Computed values

intermetallic Mn3Pt [P63/mmc] by WC -> density of electronic states g(E) within roughly 0.2 eV on either side of the Fermi level 0.543 states/eV per atom
In4PSb3 [R3m], -4.5% (0001) biaxial strain by DFT-PBEsol -> density of electronic states g(E) within roughly 0.2 eV on either side of the Fermi level 0.068 states/eV per atom, E(ε) − E(0) 41.38 meV atom⁻¹, average in-plane stress (tensile positive) -4.791 GPa
Sr3SSe2 [Immm] by DSH -> computed bandgap 3.75 eV
YPd7 [Fm-3m] by SevenNet-l3i5 (machine-learned potential) (remark: without LO-TO splitting) -> ω_max(Γ) 218 cm^-1
intermetallic Ta4NiCo [I422], uniaxial [001] strain of +1.5% by hybrid DFT (HSE06) -> lowest q = 0 optical phonon frequency ν_opt (minus sign if imaginary) -38.60 cm^-1
intermetallic CaZn2La [Fm-3m] by BLYP -> formation energy -0.41 eV per atom
LiCu2Rh3S6 (lithium copper rhodium sulfide) [R-3] by PET-OMat-S (machine-learned potential) -> average volume per atom 15.4 Å³ per atom
PbCoCu2O4 (lead cobalt copper oxide) [P4/mmm] by DFT-PBEsol -> density 7.199 g/cm³, mean nearest-neighbor separation 1.971 angstrom, unit cell dimension a 5.481 angstrom, cell length c 3.510 angstrom, avg. NN distance at the Pb site (8 neighbors) 2.689 angstrom
Pb2ScNbO6 [P4/mmm] by DFT (r2SCAN) -> average volume per atom 13.4 Å³ per atom
Hg3Se2Te [Pmm2] by DFT-PBEsol -> unit cell dimension a 4.429 angstrom, unit cell dimension b 13.30 angstrom, cell length c 6.242 angstrom, density 8.012 g/cm³, mean nearest-neighbor separation 2.686 angstrom
CaAg3Si (calcium silver silicide) [I4mm] by r²SCAN+SOC -> formation energy -0.17 eV per atom
NaKSe (sodium potassium selenide) [P4/nmm] by DFT-PBEsol -> directional harmonic mean hole mass ⟨1/m_h*⟩⁻¹ 1.418 m0
K2CdBrCl3 [Cm] by DFT-PBEsol -> bulk modulus 19 GPa
Mg2Cd2HgSe5 [Imm2] by HISS -> computed direct gap E_g,dir 2.257 eV
Re3S3Se2Te [Cm] by rVV10 -> bulk modulus 49 GPa
BaSiN2 [I-42d] by DFT (r2SCAN) -> average volume per atom 14.4 Å³ per atom; vs experimental value: BaSiN2 (Cmce): volume = 15.09 Å³/atom (150 K, diffraction)